First-principles data

GaAl3O6 (space group Cm) was studied in HSE06, where its calculated bandgap equals 5.73 eV. Experimentally, GaAl3O6 (alloy, R-3c) has a band gap of 7.88 eV (film, XPS energy-loss onset). In7Ir9S24 (space group C2/m, #12) was studied in Boltzmann equation in r2SCAN+rVV10, where its off-diagonal share of the lattice thermal conductivity at 300 K from r2SCAN Boltzmann transport equals 2.00 %, its κ_L,max/κ_L,min at 300 K (r2SCAN, BTE) equals 1.28, its lowest directional κ_L at 300 K (r2SCAN, phonon BTE) equals 8.11 W/(m·K), its mean relative phonon linewidth at 300 K (BTE, r2SCAN) equals 0.60 % and its average κ_lat (r2SCAN+vdW, 300 K) equals 9.4 W/(m·K). Within r2SCAN+U, a (11-21) slab of LiMnAlF6 (space group P321, #150) is found to have a γ_surf of 0.74 J m⁻². CaP3NOF18 (space group P1, #1) was studied in r2SCAN+rVV10, where its shear modulus G equals 6 GPa and its modulus of elasticity in tension equals 15 GPa. CuSbTeSe (space group Pnma, #62) (temperature: 300) was studied in r2SCAN+rVV10, where its κ_L along the highest-κ direction at 300 K (r2SCAN, BTE) equals 2.32 W/(m·K), its average lattice thermal conductivity κ_L at 300 K without isotope scattering (Boltzmann transport equation, r2SCAN) equals 1.73 W/(m·K), its 4-phonon to total scattering rate ratio for heat-carrying modes (phonon BTE, r2SCAN, 300 K) equals 13.2 %, its MFP below which phonons contribute 50% of κ_lat at 300 K (r²SCAN, BTE) equals 47.2 nm, its lattice contribution to the thermal conductivity along a at 300 K (Boltzmann transport, r2SCAN functional) equals 1.89 W/(m·K) and its b-axis lattice thermal conductivity at 300 K from the Boltzmann transport equation with r2SCAN equals 2.32 W/(m·K). Rb2W3O9(TeO3) (space group P31c, #159) was studied in r2SCAN, where its shear modulus G equals 27 GPa and its modulus of elasticity in tension equals 70 GPa. Within r2SCANh, SnWO4 (space group P213, #198) is found to have a net magnetization of 0.00 Bohr magnetons per atom. Within r2SCAN, a (011) slab of Mn2FeC (space group P21/c, #14) is found to have a γ_surf of 1.98 J m⁻².